r2SCAN+rVV10 gives Al5Ag3Se9 [Pna2_1, no. 33] a net spin moment of 0.00 μ_B/atom. r2SCAN's bands fitted to HSE06's (with spin-orbit coupling) gives BiGeTe3 [Cmc2_1, no. 36] (temperature: 900, bands: hse06, carriers: holes, doping: 19) an Eg used (HSE06+SOC) of 0.20 eV. r2SCAN predicts that the (001) surface of ZrNb3O [P4/nmm] has a surface energy σ of 0.95 J/m2. HSE06 gives WHgS2 [R3m, no. 160] a theoretical direct band gap of 0.34 eV. r2SCAN predicts that Sc2S3(011) [Immm, no. 71] has a surface energy σ of 0.42 J/m2. r2SCAN gives TaGaO4 [Pnc2, no. 30] an elastic shear modulus of 85 GPa and a modulus of elasticity in tension of 226 GPa. rev-vdW-DF2 predicts that BaMgSn [P4/nmm] has a net spin moment of 0.00 μ_B/atom. PBEsol gives ReW2O8F [C2/m, no. 12] a formation enthalpy of -2.13 eV/atom. Boltzmann equation in r2SCAN+rVV10 gives PtPbSe3 [P2_1/m, no. 11] (remark: without scattering by electrons; metallic, and in good metals electrons carry most of the heat; the lattice part leaves out scattering by electrons, so may be too high) a max/min LTC anisotropy at 300 K (DFT-r2SCAN + BTE) of 10.63, a 300 K lattice thermal conductivity (LTC) in the lowest-κ direction from r2SCAN Boltzmann transport calculations of 0.68 W/m·K and a directionally averaged lattice thermal conductivity κL at 300 K from the r2SCAN phonon BTE of 3.44 W/m·K. r2SCAN predicts that the (10-10) surface of Hf3O [R-3c] has a surface energy σ of 2.13 J/m2. r2SCAN predicts that PoTe4At5 [I4/mmm, no. 139] has a V/N of 44.3 Å^3/atom. G0W0@r2SCAN (with r2SCAN's spin-orbit coupling added) gives monoclinic ZnSiO3 pyroxene a theoretical lowest direct energy gap at the G0W0 level including spin–orbit interaction of 6.86 eV and a theoretical difference between the direct and fundamental band gaps (G0W0+SOC) of 0.23 eV. DD-RSH-CAM with spin-orbit coupling predicts that Hf4Zn4Cd2Ba7O21 [Cm, no. 8] has a theoretical VBM–CBM gap of 5.38 eV. r2SCAN predicts that Cs5Co9CuAs10 [P4/n] has a V/N of 22.1 Å^3/atom. r2SCAN predicts that ordered Cd0.5Zn0.5Sb [P2_1/c, no. 14] has a theoretical VBM–CBM gap of 0.27 eV. r2SCAN gives GaCsSb4 [Pnma, no. 62] a V/N of 36.4 Å^3/atom. r2SCAN predicts that chalcopyrite CaGeN2 has a V/N of 13.1 Å^3/atom. r2SCAN with the gap of HSE06, with independent particles gives ScLu3O6 [Ia-3, no. 206] a maximum principal long-wavelength index of refraction of 1.95 and a WDD single-effective-oscillator energy Eo of 10.5 eV. r2SCAN gives Sc4TiNb4N2 [I4/mmm] a net spin moment of 0.00 μ_B/atom. r2SCAN predicts that Ta2ZrHfO9 [Pm, no. 6] has a formation enthalpy of -3.37 eV/atom. r2SCAN gives rutile GeO2 [P42/mnm] a lattice thermal conductivity κa at 300 K from r2SCAN BTE calculations of 39.02 W/m·K, a b-axis lattice thermal conductivity at 300 K from the Boltzmann transport equation with r2SCAN of 39.02 W/m·K, a c-axis phonon thermal conductivity κph at T = 300 K (Boltzmann transport equation, r²SCAN meta-GGA) of 62.30 W/m·K, a mean free path above which phonons carry half of the heat at 300 K (Boltzmann transport, r²SCAN) of 62.0 nm, a κL (avg., isotopically pure, 300 K, r2SCAN-BTE) of 49.36 W/m·K and a relative weight of four-phonon processes in the scattering of heat-conducting phonons at 300 K (r2SCAN Boltzmann transport) of 2.4 %. Experimentally, GeO2 (P42/mnm) has a thermal conductivity of 52.9 W/(m K) (film, 1100 nm, along c, 300 K, time-domain thermoreflectance). r2SCAN gives CaAs2O6 [P63/mcm] an elastic shear modulus of 68 GPa and a modulus of elasticity in tension of 174 GPa. r2SCAN predicts that wolframite-type TaScO4 has a high-frequency dielectric constant of 4.66, a wavenumber of the lowest optical phonon at the Γ point of 116 cm^-1, a highest Γ-point phonon frequency including LO–TO splitting of 835 cm^-1, an average frequency ω_avg of the polar lattice vibrations of 273 cm^-1 and a lowest principal value of static εr of 18.7. phonons at Γ and the response to a field (r2SCAN+U) gives Cu2Sr4O7 [P2_1/c, no. 14] a low-frequency dielectric constant used as input to AMSET of 14.0 and an effective polar optical phonon energy of 43 meV.